Computed values

At the GGA-PBE level, TiPtSi2 (space group #47) (uniaxially strained by -3.6% along [010], zero transverse strain) shows a theoretical band gap of 0.0 eV.

According to revPBE, LiAg3 (space group #194) has a volume of 17 Å³/atom.

In the lab, SnO2 (P42/mnm) shows a shear modulus of 101.7 GPa, a Young's modulus of 263 GPa (298 K), a Poisson's ratio of 0.29 (single crystal, Voigt-Reuss-Hill average of ultrasonic elastic constants) and a transverse speed of sound of 3.81 km/s. In the lab, SnO2 (rutile, P42/mnm) shows a longitudinal speed of sound of 7.062 km/s (298 K, Hill average from single-crystal constants, ultrasonic pulse). According to GGA-PBE, alpha-PbO2-type SnO2 (space group #60) has a shear modulus (Hill average) of 75.78 GPa, a Young's modulus (Hill average) of 194.9 GPa, a Poisson's ratio (Hill average) of 0.286, a longitudinal speed of sound in a polycrystal of 6.173 km/s and a transverse speed of sound in a polycrystal of 3.379 km/s.

At the GGA-PBE level, a sheet of In2SeS (+1.5% biaxial strain in its plane) shows a theoretical smallest direct gap of 1.413 eV.

In experiments on TaVO5 (Pnma), the volume is 16.19 Å³/atom (diffraction). According to PET-MAD-S 1.6 (machine-learned potential), TaVO5 (space group #31) has a volume of 13 Å³/atom.

According to GW (G₀W₀@PBE), vacancy-ordered double perovskite K2PtBr6 (space group Fm-3m) has a theoretical band gap of 2.6 eV.

At the GGA-PBEsol level, CdZnS2 (space group #115) (remark: without LO-TO splitting) shows a highest zone-center phonon of 306 cm-1.

At the MACE-MPA-0 (machine-learned potential) level, Cd2Zn3SeTe4 (space group #160) (-0.8% strain applied along the [1-100] axis) shows an energy relative to the unstrained cell of 0.293 meV/atom and a uniaxial stress, positive in tension of -0.374 GPa.